First-principles data

* AgRbF5 (space group C2/m): DFT (PBEsol) density of states within about 0.2 eV of the Fermi level 0.073 states/eV per atom, shear modulus (Hill average) 11.39 GPa, Young's modulus (Hill average) 28.49 GPa, Poisson's ratio (Hill average) 0.250, longitudinal speed of sound in a polycrystal 2.870 km/s, transverse speed of sound in a polycrystal 1.656 km/s
* beta-dimolybdenum nitride: r2SCAN meta-GGA density of states within about 0.2 eV of the Fermi level 0.657 states/eV per atom
* ordered Sn0.125Si0.875 (space group P-4m2): PET-MAD-S 1.6 (machine-learned potential) mean lattice thermal conductivity at 300 K 43.49 W/(m K), lattice thermal conductivity across the c axis at 300 K 52.86 W/(m K), lattice thermal conductivity along the c axis at 300 K 24.75 W/(m K), mean lattice thermal conductivity at 300 K with a single isotope of each element 47.82 W/(m K)
* tetragonal potassium azide (space group I4/mcm), -2% axial strain in the [100] direction: PET-OMAD-S (machine-learned potential) energy relative to the unstrained cell 0.787 meV/atom, uniaxial stress, positive in tension -0.782 GPa
* ZnAgHfMg (space group F-43m): r2SCAN meta-GGA (remark: doubtful: two programs disagree under PBEsol) electron-phonon coupling constant λ 0.323
* Ag2Au3 (space group C2/m), P = 8 GPa: EAM (force field) lowest optical phonon at the zone centre (negative if imaginary) 71.83 cm⁻¹
* ordered Sc0.5In0.5N (space group Pmmn), P = 4 GPa: r2SCAN meta-GGA lowest optical phonon at the zone centre (negative if imaginary) 122.1 cm⁻¹, mean lattice thermal conductivity at 300 K 15.68 W/(m K), mean lattice thermal conductivity at 300 K with a single isotope of each element 15.69 W/(m K)
* Co2TaMg (space group P4/mmm), +1.6% isotropic strain within the (001) plane: r²SCAN+rVV10 density of states within about 0.2 eV of the Fermi level 0.487 states/eV per atom, mean Fermi velocity 3.858 10⁵ m/s, spin polarisation near the Fermi level 34.11 %, largest spin moment on one atom 1.023 μB, energy relative to the unstrained cell 7.276 meV/atom, mean in-plane stress, positive in tension 5.091 GPa
* ZrWO4 (space group Pc): rSCAN (remark: doubtful: it includes the strain energy of another functional's geometry) energy of mixing from ZrO2 and WO2 in the P21/c structure 70.25 meV/atom
* Ni3InN (space group Pm-3m): HSE06 hybrid DFT lowest optical phonon at the zone centre (negative if imaginary) 152.7 cm⁻¹
* Cu4AgTa (space group F-43m): vdW-DF lowest optical phonon at the zone centre (negative if imaginary) 81.78 cm⁻¹
* Co2Ru3Nb (space group P-6m2): r²SCAN+rVV10 net moment 0.65 μB/atom
* V3B4 (space group Immm): r²SCAN+D3(BJ)-ATM energy of formation -0.89 eV/atom; vs lab value: formation enthalpy = -486.6 kJ/mol, or -0.72047 eV/atom (298 K)
* ordered CaMgSe0.5S1.5 (space group Amm2): DFT-LDA energy of formation -1.80 eV/atom
* Cs2SeI4 (space group I4/mmm), +1.2% isotropic strain within the (001) plane: r2SCAN meta-GGA lowest optical phonon at the zone centre (negative if imaginary) 16.32 cm⁻¹, mean electronic relative permittivity 3.490, long-wavelength refractive index (mean over directions) 1.868
* MoHfS3Te (space group P3m1), -0.8% isotropic strain within the (0001) plane: rVV10 density of states within about 0.2 eV of the Fermi level 0.339 states/eV per atom, energy relative to the unstrained cell 1.704 meV/atom, mean in-plane stress, positive in tension -1.569 GPa
* ordered Ta0.5Nb0.5Bi (space group Pmm2), -1% isotropic strain within the (010) plane: PET-MAD-S 1.6 (machine-learned potential) (remark: without LO-TO splitting) top optical phonon 232 cm-1
* CN (space group Pnnm): HSE06+BSE refractive index at 589 nm with excitons 2.287; vs lab value: CN (Pbca): refractive index = 1.462 (film, at 670 nm, 100 K, two-laser interferometry)
* SnZnZrAl (space group Pmmm): r2SCAN meta-GGA electron-phonon coupling constant λ 0.693, electrons' mean free path at 300 K 5.717 nm
* YGeTe3 (space group P-31m), same cell size and shape as ScGeTe3: rVV10 calculated smallest direct gap 0.625 eV
* LaNdRh4Pt6 (space group Immm): DFT (PBEsol) volume 17.5 Å³/atom
* V2HfBaO8 (space group P-3m1), +2% isotropic strain within the (10-10) plane: PET-MAD-S 1.6 (machine-learned potential) volume 17.0 Å³/atom
* ordered Ba0.5Sr0.5SnS2 (space group P2/m): DFT (PBEsol) bulk modulus 55 GPa
* SnPb5Te6 (space group P-3m1): GFN1-xTB (tight binding) shear modulus (Hill average) 51.26 GPa, Young's modulus (Hill average) 131.0 GPa, elastic constant C11 169.2 GPa, elastic constant C12 35.75 GPa, elastic constant C13 88.00 GPa, elastic constant C33 120.9 GPa
* CdMg2TeSe2 (space group P21): optB88-vdW volume 29.7 Å³/atom
* B2AsP (space group P3m1), superlattice with 2/2 periodicity: DD-RSH-CAM calculated band gap 1.65 eV
* Ag5Cr (space group Cmmm): PBEsol+SOC net moment 0.72 μB/atom
* ordered In0.5Al1.5NP (space group P3m1), same cell size and shape as GaAl3N2P2: r2SCAN meta-GGA (remark: without LO-TO splitting) top optical phonon 767 cm-1
* BaRbSb (space group P4/nmm): PET-OMat-S+D3(BJ) (machine-learned potential) bulk modulus 16 GPa
* AlZnScO4 (space group R3m), -2.4% axial strain in the [0001] direction: PET-OMat-S (machine-learned potential) volume 11.0 Å³/atom
* RbMg4P2As (space group P4/mmm), +3.6% uniaxial strain along [100]: r2SCAN meta-GGA calculated band gap 1.51 eV
* Zn2BeSeTeS (space group Cm): r2SCAN meta-GGA lowest optical phonon at the zone centre (negative if imaginary) 48.42 cm⁻¹, mean electronic relative permittivity 6.371, long-wavelength refractive index (mean over directions) 2.524